DFT results

| compound | symmetry | system | method | remark | result | experiment |
|---|---|---|---|---|---|---|
| CrPS4 | #12 | - | DFT (LDA) | - | largest spin moment on one atom 2.926 μB | ordered moment 2.8 μB (for Cr, 3 K, neutron powder diffraction) |
| VYO4 | #15 | W_Y center, 1 out of 4 | DFT-PBEsol | doubtful: two programs disagree under PBEsol | largest spin moment on one atom 0.968 μB | - |
| YbFe2Ge2 | I4/mmm | (100) surface, 5.8 Å film | DFT-HSE06 | doubtful: the result may owe much to the strain of another method's geometry | largest spin moment on one atom 2.727 μB | - |
| Hf2TiCr2N5 | #166 | neutral Vac_Ti center, 40-atom simulation cell | DFT-HSE06 | - | largest spin moment on one atom 2.582 μB | - |
| GaHfF5 | #15 | Ta_Hf center, 1 out of 4 | DFT-PBEsol | doubtful: differences from other cells or methods may come from unequal k-meshes, smearings or other settings | largest spin moment on one atom 0.417 μB | - |
| (1 0 0) ZnMnCr2F8 surface | #12 | film 10.2 angstroms in thickness | DFT-r2SCAN | not the ground state | largest spin moment on one atom 4.374 μB | - |
| MnCuCs2I5Cl | #42 | - | TM | - | largest spin moment on one atom 4.002 μB | - |
| BaSrCrO4 | P21/m | (110) surface, 8.0 Å film | HSEsol | - | largest spin moment on one atom 1.627 μB | - |
| ScIn2CrS6 | R3 | - | r2SCAN+rVV10 | - | largest spin moment on one atom 2.844 μB | - |
| (0001) 1T-NiLi2O2 surface | - | film 14.8 angstroms in thickness | HSE12s | - | largest spin moment on one atom 1.754 μB | - |
| Zn4K2SrRb5Ge4 | #8 | long dopant–dopant distance | DFT-r2SCAN | - | largest spin moment on one atom 0.000 μB; interaction energy of the pair (negative for attraction) -0.071 eV | - |
| (3 1 1) NpO2 surface | #225 | film 8.0 angstroms in thickness | HLE16 | - | largest spin moment on one atom 3.779 μB | - |